DFT results

Calculations on BrCsI<sub>2</sub>Sn perovskite (P4/mmm, no. 123) with DFT-PBEsol yield a bulk modulus B<sub>0</sub> of 18 GPa.

With DFT-r2SCAN, we obtain for neutral carbon on the nitrogen site in CCrMoN (P-6m2, no. 187) (32-atom cell, from the pure elements) a defect formation enthalpy ΔH<sub>f</sub> of 0.9 eV.

Calculations on the (11-20) surface of MgPb (R-3m, no. 166) (7.1 Å film) with DFT-PBE yield a surface energy of 0.4 J/m².

With PET-OMat-S (machine-learned potential), we obtain for Y₃ErNi₄Sb₄ (P4̄3m) an aggregate shear-wave velocity V<sub>S</sub> of 2.826 km/s and a Debye temperature derived from elastic moduli of 336.5 K.

With DFT-PBEsol, we obtain for CdHgSeTe (P3m1, no. 156) a lowest q = 0 optical phonon frequency ν<sub>opt</sub> (minus sign if imaginary) of 24.63 cm-1.

With DFT-r2SCAN, we obtain for Cd<sub>2</sub>Hg<sub>2</sub>SeTe<sub>3</sub> (Cm, no. 8) a formation enthalpy of -0.4 eV/atom.

Calculations on a free-standing 2D crystal of Ge<sub>4</sub>H with DFT-PBE (remark: doubtful: the gap is so narrow that the bands may be crossed or inverted) yield a theoretical band gap of 0.1 eV.

With DFT-PBEsol, we obtain for a (10-10) film of InN (about 12 Å thick) a lattice parameter a of 3.531 Å, a unit cell dimension b of 5.703 Å, an average nearest-neighbor distance ⟨d<sub>NN</sub>⟩ of 2.104 Å and a thickness between the outermost atoms of 10.21 Å.

Calculations on the (11-20) surface of Al<sub>4</sub>GaP<sub>5</sub> (R3m, no. 160) (5.8 Å film) with HSE03 yield an electron affinity of 5.1 eV.

Calculations on the (100) surface of η2-AlCu (15.9 Å film) with DFT-r2SCAN yield an electronic density of states near the Fermi level (within about 0.2 eV) of 0.255 states/eV per atom.

Calculations on a neutral vacancy on the nitrogen sublattice (next to 2 Ge and 1 Si) in Ge<sub>3</sub>N<sub>8</sub>Si<sub>3</sub> (R3, no. 146) (28-atom cell) with LAK yield a theoretical widest DOS gap near the Fermi level E<sub>F</sub> of 0.986 eV and a theoretical energy gap between occupied and unoccupied states of 0.762 eV.

With revPBE+D3(BJ), we obtain for a neutral vacancy on the selenium sublattice in BiClSe (Pnma, no. 62) (24-atom cell, from the pure elements) (remark: doubtful: it includes the strain energy of another functional's geometry) a defect formation enthalpy ΔH<sub>f</sub> of 1.7 eV.

Calculations on the (110) surface of Au<sub>4</sub>Ti (I4/m, no. 87) (4.6 Å film) with DFT (LDA) yield an electronic density of states near the Fermi level (within about 0.2 eV) of 0.876 states/eV per atom.

With DFT-PBEsol, we obtain for In substituting for Ni in hexagonal NiSe (P63/mmc) (1 in 16) (remark: doubtful: it includes the strain energy of another functional's geometry) a ΔE<sub>sub</sub> of 1.0 eV.

Calculations on a free-standing 2D crystal of HfSSe (P2/m, no. 10) (3 layers) with r²SCAN+D3(BJ) yield a cleavage energy of 0.3 J/m².

Calculations on the (100) surface of GaBi (P4/nmm) (7.0 Å film) with BLYP (remark: doubtful: it includes the strain energy of another functional's geometry) yield a surface energy of 0.2 J/m².

With DFT-PBE, we obtain for HfN<sub>4</sub>O<sub>2</sub>Ti<sub>2</sub>Zr (P1, no. 1) a volume per atom of 12 Å³/atom.

With DFT-PBEsol, we obtain for the (11-20) surface of TaNbCN (R3m) (4.7 Å film) an electronic density of states near the Fermi level (within about 0.2 eV) of 0.610 states/eV per atom.

With DFT (LDA), we obtain for Al<sub>5</sub>As<sub>2</sub>P<sub>2</sub>Sb (Imm2, no. 44) a formation enthalpy of -0.5 eV/atom.

With DFT-HSE06, we obtain for Ge<sub>3</sub>SiSn<sub>4</sub> (Cm, no. 8) (remark: doubtful: the step to a band edge, which was taken from another method's bands, may not hold here) a theoretical band gap of 0.0 eV.

With DFT-PBE, we obtain for substitutional gallium on the silicon site in α-quartz O<sub>2</sub>Si (P3<sub>2</sub>21, no. 154) (1 in 9) a M<sub>tot</sub> per cell of 1 μB and a largest local magnetic moment (spin contribution) of 0.136 μB.

With DFT-PBEsol, we obtain for rock-salt CdS (Fm-3m, no. 225) a lattice parameter a of 5.406 Å. Experiment gives CdS (Fm-3m) a = 5.464 Å (powder).

Calculations on AlGa<sub>2</sub>InS<sub>6</sub> (R3, no. 146) with SCAN (remark: doubtful: it includes the strain energy of another functional's geometry) yield a formation enthalpy of -0.8 eV/atom.

With DFT-PBE, we obtain for a neutral vacancy on the gallium sublattice (next to 1 Ga, 2 S and 1 Se) in a sheet of Ga<sub>2</sub>SSe (36-atom cell) a thickness between the outermost atoms of 5.061 Å, an average displacement of first-nearest-neighbor atoms away from the defect site of -0.246 Å and a maximum displacement of a host atom from its unrelaxed position of 1.334 Å.

With DFT-r2SCAN, we obtain for a neutral vacancy on the nitrogen sublattice (site 1 of 2) in CHf<sub>4</sub>N<sub>3</sub> (R-3m, no. 166) (32-atom cell) an electronic density of states near the Fermi level (within about 0.4 eV) of 0.241 states/eV per atom.

With DFT-PBEsol, we obtain for the (100) surface of NaAlGe (P4/nmm) (8.4 Å film) a work function Φ of 3.3 eV.

With DFT-HSE06, we obtain for Pb<sub>6</sub>S<sub>5</sub>Se (C2/m, no. 12) a theoretical band gap of 1.0 eV.

With DFT-r2SCAN, we obtain for substitutional bismuth on the tin site in O<sub>4</sub>SiSn (P2<sub>1</sub>, no. 4) (1 in 4) a lattice parameter a of 5.330 Å, a unit cell dimension b of 4.320 Å, a lattice parameter c of 7.819 Å, a ⟨d⟩ from the doped site to its 5 NNs of 2.209 Å and a relative variation of the volume per atom of 3.047 %.

Calculations on a neutral vacancy on the selenium sublattice in MoNbS<sub>2</sub>Se<sub>2</sub> (P-6m2, no. 187) (24-atom cell) with PBE+D3(BJ) yield an average displacement of first-nearest-neighbor atoms away from the defect site of -0.045 Å and a maximum displacement of a host atom from its unrelaxed position of 0.049 Å.

With DFT (LDA), we obtain for substitutional zinc on the indium site in alpha′-Ag<sub>3</sub>In (1 in 8) (remark: doubtful: it includes the strain energy of another functional's geometry) a ΔE<sub>sub</sub> of 0.0 eV.

Calculations on the (001) surface of B1 OZn (6.4 Å film) with PBEsol+D3(BJ) yield a VBM depth below vacuum of 4.8 eV. Experimentally, OZn (P63mc) has an ionisation energy of 7.92 eV.

With HSE06@PBE, we obtain for a free-standing 2D crystal of AsGaP<sub>2</sub>Se<sub>6</sub> (R3, no. 146) (2 layers) an electron affinity of 4.1 eV.